Compound; Space group; System; Method; Remark; Result; experimental value
alpha-tetraphosphorus tetrasulfide; -; -; r2SCAN+rVV10 with independent particles and HSE06's gap, where absorption reaches 1 per μm; by direct transitions alone, 0.17 eV above the indirect gap; absorption onset (α = 1 μm⁻¹) 3.07 eV; -
I₄Na₂Sn; Fmmm, orthorhombic; gap: HSE06, wavelength: 589, thickness: 500; r2SCAN with independent particles and HSE06's gap, where absorption reaches 1 per μm; by direct transitions alone, 0.17 eV above the indirect gap; absorption onset (α = 1 μm⁻¹) 2.55 eV; -
Na2BaTi2N4; I41/acd; -; r2SCAN with independent particles and HSE06's gap, where absorption reaches 1 per μm; by direct transitions alone, 0.21 eV above the indirect gap; absorption onset (α = 1 μm⁻¹) 3.01 eV; -
CaNb₂Se₆W; P6̄2m, hexagonal; gap: own, wavelength: 589, thickness: 500; r2SCAN with independent particles and r2SCAN's gap, where absorption reaches 1 per μm; by direct transitions alone, 0.18 eV above the indirect gap; absorption onset (α = 1 μm⁻¹) 1.28 eV; -
AuKS₄Sn; P1̄, triclinic; -; r2SCAN+rVV10 with independent particles and HSE06's gap, where absorption reaches 1 per μm; by direct transitions alone, 0.45 eV above the indirect gap; absorption onset (α = 1 μm⁻¹) 2.70 eV; -
K₂₂O₂₁Si₁₀; P1, triclinic; -; r2SCAN with independent particles and HSE06's gap, where absorption reaches 1 per μm; -; absorption onset (α = 1 μm⁻¹) 2.24 eV; -
titanite-type CaGeO₅Ti; P2₁/c, monoclinic; -; r2SCAN with independent particles and HSE06's gap, where absorption reaches 1 per μm; by direct transitions alone, 0.12 eV above the indirect gap; absorption onset (α = 1 μm⁻¹) 4.73 eV; -
potassium dichloroiodate(I); P6₃/mmc, hexagonal; -; an independent-particle absorption spectrum (r2SCAN, shifted to HSE06's gap); -; "absorption onset (α = 1 μm⁻¹) 4.22 eV; independent-particle electronic dielectric constant 3.09; polarization-dependent absorption edge shift 1.24 eV; theoretical energy of the absorption threshold above the fundamental gap 1.57 eV"; -
F₂OSn₂; C2/m, monoclinic; gap: G0W0, wavelength: 589, thickness: 500; r2SCAN with independent particles and G0W0's gap, where absorption reaches 1 per μm; by direct transitions alone, 0.12 eV above the indirect gap; absorption onset (α = 1 μm⁻¹) 4.50 eV; -
BClSe; Amm2, orthorhombic; -; r2SCAN+rVV10 with independent particles and HSE06's gap, where absorption reaches 1 per μm; -; absorption onset (α = 1 μm⁻¹) 2.74 eV; -
thorium oxide telluride; P4/nmm, tetragonal; -; an independent-particle absorption spectrum (r2SCAN, shifted to HSE06's gap); 0.68 eV above the gap; absorption onset (α = 1 μm⁻¹) 1.49 eV; -
F₉GaHg₃Sn₂; P1̄, triclinic; -; r2SCAN with independent particles and HSE06's gap, where absorption reaches 1 per μm; by direct transitions alone, 0.51 eV above the indirect gap; absorption onset (α = 1 μm⁻¹) 2.64 eV; -
Ca3SbAs; R-3; -; r2SCAN+rVV10 with independent particles and r2SCAN+rVV10's gap, where absorption reaches 1 per μm; by direct transitions alone, 0.14 eV above the indirect gap; absorption onset (α = 1 μm⁻¹) 1.84 eV; -
KGeSiH; C2/m; -; r2SCAN with independent particles and r2SCAN's gap, where absorption reaches 1 per μm; by direct transitions alone, 0.31 eV above the indirect gap; absorption onset (α = 1 μm⁻¹) 1.64 eV; -
AgLiO₄S; I4̄, tetragonal; -; an independent-particle absorption spectrum (r2SCAN+rVV10, shifted to HSE06's gap); by direct transitions alone, 1.08 eV above the indirect gap; absorption onset (α = 1 μm⁻¹) 5.63 eV; -
P₅Sc; P2₁/m, monoclinic; -; r2SCAN with independent particles and G0W0's gap, where absorption reaches 1 per μm; by direct transitions alone, 0.46 eV above the indirect gap; absorption onset (α = 1 μm⁻¹) 1.18 eV; -
KSi2P3; C2/c; -; r2SCAN+rVV10 with independent particles and HSE06's gap, where absorption reaches 1 per μm; by direct transitions alone, 0.78 eV above the indirect gap; absorption onset (α = 1 μm⁻¹) 2.45 eV; -
rhombohedral antimony(III) iodide; -; -; an independent-particle absorption spectrum (r2SCAN, shifted to HSE06's gap); -; "absorption onset (α = 1 μm⁻¹) 2.58 eV; independent-particle electronic dielectric constant 7.96; theoretical energy of the absorption threshold above the fundamental gap 0.00 eV"; electronic permittivity 4.4 (along c)
RbBrF6; R-3m; -; r2SCAN with independent particles and HSE06's gap, where absorption reaches 1 per μm; by direct transitions alone, 0.04 eV above the indirect gap; absorption onset (α = 1 μm⁻¹) 5.20 eV; -
Pb2(BO3)F; P1; gap: HSE06, wavelength: 589, thickness: 500; r2SCAN with independent particles and HSE06's gap, where absorption reaches 1 per μm; by direct transitions alone, 0.18 eV above the indirect gap; absorption onset (α = 1 μm⁻¹) 4.31 eV; -
CuNa₂P; Cmcm, orthorhombic; gap: own, wavelength: 589, thickness: 500; r2SCAN+rVV10 with independent particles and r2SCAN+rVV10's gap, where absorption reaches 1 per μm; by direct transitions alone, 0.44 eV above the indirect gap; absorption onset (α = 1 μm⁻¹) 1.23 eV; -
Au₃CsSe₂; P3̄m1, trigonal; -; an independent-particle absorption spectrum (r2SCAN+rVV10, shifted to HSE06's gap); by direct transitions alone, 0.20 eV above the indirect gap; absorption onset (α = 1 μm⁻¹) 2.66 eV; -
Cl₂NbS₂; C2/m, monoclinic; -; an independent-particle absorption spectrum (r2SCAN+D3, shifted to HSE06's gap); -; "absorption onset (α = 1 μm⁻¹) 2.90 eV; independent-particle electronic dielectric constant 5.87; polarization-dependent absorption edge shift 0.73 eV; theoretical energy of the absorption threshold above the fundamental gap 0.50 eV"; -
K2TeCl4; I4/mmm; -; an independent-particle absorption spectrum (r2SCAN, shifted to HSE06's gap); by direct transitions alone, 0.28 eV above the indirect gap; absorption onset (α = 1 μm⁻¹) 3.27 eV; -
Ba(SCN)2; C2/c; gap: HSE06, wavelength: 589, thickness: 500; r2SCAN with independent particles and HSE06's gap, where absorption reaches 1 per μm; by direct transitions alone, 0.30 eV above the indirect gap; absorption onset (α = 1 μm⁻¹) 4.82 eV; -
Cs₂S₅Sn₂; P4̄3m, cubic; gap: G0W0, wavelength: 589, thickness: 500; r2SCAN+rVV10 with independent particles and G0W0's gap, where absorption reaches 1 per μm; -; absorption onset (α = 1 μm⁻¹) 4.23 eV; -
CsGa2SbSe2; P-4m2; -; r2SCAN+rVV10 with independent particles and HSE06's gap, where absorption reaches 1 per μm; -; absorption onset (α = 1 μm⁻¹) 0.94 eV; -
barium metagermanate; P1̄, triclinic; gap: HSE06, wavelength: 589, thickness: 500; r2SCAN+rVV10 with independent particles and HSE06's gap, where absorption reaches 1 per μm; 0.31 eV above the gap; absorption onset (α = 1 μm⁻¹) 5.49 eV; -
GaGeSe; R3̄m, rhombohedral; -; r2SCAN+rVV10 with independent particles and r2SCAN+rVV10's gap, where absorption reaches 1 per μm; -; absorption onset (α = 1 μm⁻¹) 0.88 eV; -
F₂ISb; Cm, monoclinic; -; an independent-particle absorption spectrum (r2SCAN, shifted to HSE06's gap); by direct transitions alone, 0.25 eV above the indirect gap; absorption onset (α = 1 μm⁻¹) 3.72 eV; -
AgLi₃Te₄; Pnma, orthorhombic; -; r2SCAN+rVV10 with independent particles and HSE06's gap, where absorption reaches 1 per μm; by direct transitions alone, 0.21 eV above the indirect gap; absorption onset (α = 1 μm⁻¹) 1.80 eV; -
Ba₂GeMg₃Sb₂; P6₃/mmc, hexagonal; gap: HSE06, wavelength: 589, thickness: 50; r2SCAN with independent particles and HSE06's gap, where absorption reaches 1 per μm; by direct transitions alone, 0.42 eV above the indirect gap; absorption onset (α = 1 μm⁻¹) 1.18 eV; -